First-principles data

DFT (PBEsol) gives the (110) surface plane of orthorhombic CSi₂ (Imma, #74) (thickness t = 3.8 Å) a mean distance to the nearest neighbour of 1.818 Å, a distance between the film's outermost nuclei of 3.857 Å and a shortest distance between two atoms of 1.528 Å.

DFT (LDA) predicts that a neutral Al vacancy (site 3 of 3) in Al5InN6 (P2/m) (24-atom cell) (remark: doubtful) has a net spin moment of the cell of 0.011 μB and a largest spin moment on one atom of 0.002 μB.

DFT (r2SCAN) predicts that tetragonal Si₄C (I-4m2, #119) has a lattice constant a of 3.519 Å and a lattice constant c of 25.43 Å.

As measured, InP (F-43m) has a band gap of 1.35 eV (cubic (-43m)). DFT (PBE) gives cubic InP (F-43m, #216) a calculated smallest direct gap of 0.441 eV.

r²SCAN+D3(BJ) gives hexagonal InGaSSe (P6₃mc, #186) (remark: doubtful: it includes the strain energy of another functional's geometry) a formation energy of -0.7 eV per atom.

DFT (PBE) gives half-Heusler MgPtSb a formation energy of -0.7 eV per atom.

DFT (PBE) predicts that tetragonal Cs₂InAlBrCl₅ (I4mm, #107) has an electron effective mass of 0.44 electron masses.

DFT (LDA) gives Si5C3Sn2 (Cm) a volume of 15 Å³ per atom.

hybrid DFT (HSE06) gives the (100) surface plane of tetragonal LiBeAs (P4/nmm, #129) (thickness t = 3.7 Å) a calculated smallest direct gap of 2.073 eV.

DFT (LDA) predicts that the (11-20) surface plane of hexagonal TiS (P-6m2, #187) (thickness t = 8.0 Å) has a mean distance to the nearest neighbour of 2.388 Å, a distance between the film's outermost nuclei of 6.671 Å and a shortest distance between two atoms of 2.364 Å.

DFT (r2SCAN) gives the (010) surface plane of h-TiAl₂ (thickness t = 6.0 Å) a density of states within about 0.2 eV of the Fermi level of 0.370 states/eV per atom.

DFT (PBEsol) gives a 2D sheet of Sb₃GaS₄Te₂ (remark: doubtful) an electron affinity of 4.5 eV.

DFT (PBEsol) gives the (110) surface of LiBiI4 (Imma) (6.3 Å film) an ionization energy of 5.9 eV.

PET-OMat-S+D3(BJ) (machine-learned potential) gives tetragonal Ga₂AlAs₂Sb (I-4m2, #119) a shear modulus (Hill average) of 34.61 GPa, a Young's modulus (Hill average) of 87.56 GPa, an elastic constant C11 of 115.3 GPa, an elastic constant C12 of 26.37 GPa, an elastic constant C13 of 46.77 GPa and an elastic constant C33 of 88.83 GPa.

DFT (PBE) gives the (100) surface plane of orthorhombic TaWO₄ (Cmmm, #65) (thickness t = 14.0 Å) a work function of 4.3 eV.

DFT (PBEsol) gives a neutral Al vacancy defect (site 2 of 7) in rhombohedral Al₇AsSb₆ (R3m, #160) (42-atom simulation cell, with respect to the elemental phases) (remark: doubtful: it relaxed to a cell whose proportions differ from the given one's by over 8%) a formation energy of 3.1 eV.

Experiment gives bulk K2SiF6 (Fm-3m) an optical gap of 9.6 eV (powder, 7.3 K, exciton peak in synchrotron VUV luminescence excitation spectrum). PBE0@PBE gives the (110) surface plane of cubic K₂SiF₆ (thickness t = 8.6 Å) a calculated band gap of 9.7 eV.

SevenNet-l3i5 (machine-learned potential) predicts that monoclinic Ga₂Ge₂O₇ (C2/c, #15) has a shear modulus (Hill average) of 48.17 GPa, a Young's modulus (Hill average) of 122.9 GPa, a Poisson's ratio (Hill average) of 0.276, a longitudinal speed of sound in a polycrystal of 5.714 km/s, a transverse speed of sound in a polycrystal of 3.178 km/s and an elastic Debye temperature of 453.4 K.

DFT (PBE) predicts that TiTaRu2Al2 (Pmm2) (remark: doubtful: it includes the strain energy of another functional's geometry) has a formation energy of -0.4 eV per atom.

PBE+D3(BJ) predicts that a 2D sheet of trigonal NbS₂ (P-3m1, #164) (1L) has a work function of 5.3 eV.

PET-OMat-S+D3(BJ) (machine-learned potential) gives the (010) surface plane of orthorhombic GaNbO₄ (Cmmm, #65) (thickness t = 10.0 Å) a surface energy of 0.6 J/m².

DFT (PBE) predicts that the (100) surface plane of tetragonal BaCdSbF (P4/nmm, #129) (thickness t = 4.6 Å) has a calculated band gap of 0.7 eV.

PBE+D3(BJ) predicts that tetragonal Na₄SSe (P4/mmm, #123) (remark: doubtful: it includes the strain energy of another functional's geometry) has a formation energy of -1.1 eV per atom.

hybrid DFT (HSE06) predicts that the (11-20) surface plane of rhombohedral CdMnS₂ (R3m, #160) (thickness t = 4.1 Å) (remark: not the ground state) has a magnetic moment of 1.2 μB per atom.